First-principles data

Crystal & Symmetry & Case & Theory & Remark & Calculated E$_{gap}$ [eV] & measured \\
\hline
tetragonal AsBrO & P4/nmm, #129 & on the lattice of SbOBr & DD-RSH-CAM & - & 1.7 & - \\
hexagonal Rh$_{3}$Ta$_{4}$ & P6/mmm, #191 & - & optB86b-vdW & - & 0.0 & - \\
cubic CrRh$_{3}$ & Pm$\bar{3}$m, #221 & - & DFT (LDA) & - & 0.0 & - \\
hexagonal BaO (barium oxide) & P6$_{3}$/mmc, #194 & at 4 GPa & M08-HX & - & 4.9 & BaO (Fm-3m) at ambient pressure: band gap = 3.9 eV \\
AuCu4 & I4/m & - & DFT-HSE06 & - & 0.0 & - \\
HfTaSi & P4/nmm & - & AM05 & - & 0.0 & - \\
orthorhombic Al$_{2}$B$_{3}$P$_{5}$ & Imm2, #44 & - & DFT-HSE06 & - & 0.9 & - \\
HfTa2V3N6 & P-6m2 & - & r2SCAN+SOC & - & 0.0 & - \\
rhombohedral CuLaSe$_{2}$ & R$\bar{3}$m, #166 & - & DFT-HSE06 & - & 3.0 & - \\
PtPdAg4 & Pmmm & - & DFT-HSE06 & - & 0.0 & - \\
monoclinic In$_{2}$MgSe$_{2}$Te$_{2}$ & C2, #5 & - & DFT-HSE06 & - & 1.9 & - \\
rhombohedral lanthanum chromite & - & - & DFT-PBEsol & not the ground state & 0.7 & LaCrO3 (orthorhombic, Pnma): optical gap = 3.4 eV (optical measurement) \\
monoclinic hafnium oxide & P2$_{1}$/c, #14 & +1.12% shear strain between [001] and [010] & GW (G0W0@r2SCAN) & - & 5.8 & unstrained HfO2 (monoclinic, P21/c): band gap = 6.0 eV (approximate) \\
triclinic CdCu$_{2}$S$_{2}$SeSnTe & P1, #1 & - & DFT-PBEsol & - & 0.0 & - \\
tetragonal NbPd$_{2}$V & P4/mmm, #123 & - & AM05 & - & 0.0 & - \\
rocksalt zirconium nitride & - & +4.5% shear strain between [001] and [110] & optPBE-vdW & - & 0.0 & unstrained ZrN (NaCl type, Fm-3m): band gap = 0 eV (a metal, no gap) \\
tetragonal Cs$_{2}$I$_{4}$Se & I4/mmm, #139 & +3% biaxial strain in the (001) plane & DFT-HSE06 & - & 2.4 & - \\
triclinic Ag$_{2}$In$_{2}$S$_{3}$Se$_{3}$Zn$_{2}$ & P1, #1 & - & DFT (LDA) & doubtful: the gap is so narrow that the bands may be crossed or inverted & 0.0 & - \\
trigonal Hg$_{7}$SSe$_{7}$Zn & P3m1, #156 & - & r2SCAN+SOC & - & 0.0 & - \\
tetragonal Ba$_{5}$La & P4/mmm, #123 & - & HISS & doubtful: it relaxed to a cell whose proportions differ from the given one's by over 8% & 0.0 & - \\
trigonal Ag$_{2}$CoInPd & P3m1, #156 & +0.8% biaxial strain in the (0001) plane & r2SCAN+rVV10 & - & 0.0 & - \\
CdP2 & Pna21 & -1.5% uniaxial strain along [010] & evGW0@r2SCAN & - & 2.2 & unstrained CdP2 (P43212): band gap = 2.02 eV (single crystal, 293 K) \\
tetragonal GaGeNaS$_{4}$ & I$\bar{4}$, #82 & - & DFT-HSE06 & - & 4.0 & - \\
Mg8Sr3Er & P-4m2 & - & DFT-HSE06 & - & 0.0 & - \\
monoclinic BaSnO$_{3}$ (barium stannate) & C2/m, #12 & - & vdW-DF-cx & - & 2.3 & BaSnO3 (Pm-3m): band gap = 3.0 eV \\
tetragonal AuCaPbZn$_{2}$ & I4mm, #107 & - & HSE12s & - & 0.0 & - \\
orthorhombic MgSeO$_{4}$ (magnesium selenate) & Cmcm, #63 & - & sX-LDA & - & 5.3 & - \\
CaMnRhAs2 & F222 & - & SG4 & - & 0.0 & - \\
rhombohedral Cl$_{6}$InNa$_{2}$Rh & R3, #146 & - & DFT-PBEsol & - & 0.8 & - \\
monoclinic Ba$_{4}$O$_{8}$SiSn & Pm, #6 & - & DFT-PBEsol & - & 3.2 & - \\
trigonal MgSe$_{2}$Te$_{2}$Zn$_{3}$ & P3m1, #156 & -3.6% biaxial strain in the (0001) plane & evGW@r2SCAN & - & 2.2 & - \\
monoclinic CN$_{3}$V$_{2}$W$_{2}$ & Pm, #6 & on the lattice of Nb2V2CN3 & DFT-HSE06 & - & 0.0 & - \\